DFT results

Formula & Symmetry & System & Method & Remark & Electrical resistivity at 300 K [uOhm cm] & expt. \\
\hline
V$_{2}$Nb & Fd-3m & - & r2SCAN & doubtful & 107.9 & - \\
cobalt distannide (CoSn$_{2}$) & I4/mcm & - & PBEsol & - & 13.2 & - \\
Hf4PdGa & I422 & - & r2SCAN & - & 77.8 & - \\
Al$_{2}$Sc$_{6}$CN & Fm-3m & -1.2% uniaxial strain along [111] & r2SCAN & - & 21.6 & - \\
Mo2Ru3Cu2Rh & Amm2 & - & PBEsol & - & 24.5 & - \\
NbB$_{4}$ & P6$_{3}$/mmc & - & PBEsol & - & 15.7 & - \\
WTaN$_{2}$ & P31m & - & r2SCAN & doubtful & 110.7 & - \\
SrZn2Ge2 & C2/m & - & PBEsol & doubtful & 49.4 & SrZn2Ge2 (I4/mmm): resistivity = 53.6 μΩ cm (single crystal, in the basal plane, 295 K, four-probe) \\
NbZrBa$_{2}$O$_{6}$ & Fm-3m & - & PBEsol & - & 14.8 & - \\
Ga$_{3}$PtY$_{2}$ & Cm & - & PBEsol & - & 45.2 & - \\
HfTaZn2 & P4/mmm & - & PBEsol & - & 20.8 & - \\
CaVB4 & P6/mmm & on the lattice of CaNbB4 & PBEsol & - & 25.4 & - \\
InPd$_{2}$Mg$_{3}$ & P4/mmm & - & PBEsol & - & 6.2 & - \\
PtZr$_{6}$Si$_{2}$ & P-62m & - & PBEsol & - & 65.9 & - \\
Zn$_{2}$CuLa & R3m & on the lattice of LaPtZn2 & PBEsol & - & 52.6 & - \\
ZrNb2WP4 & Pmm2 & - & r2SCAN & - & 55.6 & - \\
PdCoSi$_{4}$ & R-3m & - & PBEsol & - & 12.1 & - \\
HfTi$_{3}$C$_{3}$N & Amm2 & on the lattice of Ti3NbC3N & PBEsol & - & 12.9 & - \\
AlPdCuZr & F-43m & - & r2SCAN & - & 43.0 & - \\
Ti$_{3}$Ta & I4/mmm & - & PBEsol & doubtful & 66.9 & - \\
Ru$_{2}$Sc$_{3}$Si & P4/mmm & on the lattice of Sc3Ru2Ga & PBEsol & - & 9.3 & - \\
TiTaNb & I4mm & - & PBEsol & doubtful & 76.3 & - \\
MoZrTa$_{2}$P$_{4}$ & Pmm2 & on the lattice of Ta2NbMoP4 & r2SCAN & doubtful & 40.4 & - \\
Ca2CdSi & Fm-3m & - & PBEsol & - & 35.2 & - \\
ordered Zr$_{2}$Se$_{0.5}$S$_{0.5}$ & P-6m2 & - & r2SCAN & - & 75.9 & - \\
nickel monoboride (NiB) & Pnma & - & PBEsol & - & 14.9 & NiB (Cmcm): resistivity = 50 μΩ cm (298 K) \\
ZrCd$_{3}$ & P4/mmm & - & PBEsol & - & 11.7 & - \\
NiPt$_{2}$W & I-4m2 & - & r2SCAN & - & 17.2 & - \\
ZnPtTiMg & F-43m & - & PBEsol & - & 59.8 & - \\
WMo & C2/m & on the lattice of TaMo & PBEsol & - & 6.8 & - \\
Al$_{4}$CuNiIr$_{2}$ & Cmmm & - & r2SCAN & - & 9.3 & - \\
Al$_{2}$GaN$_{2}$P & P3m1 & -2.25% uniaxial strain along [11-20] & r2SCAN & doubtful & 29.6 & - \\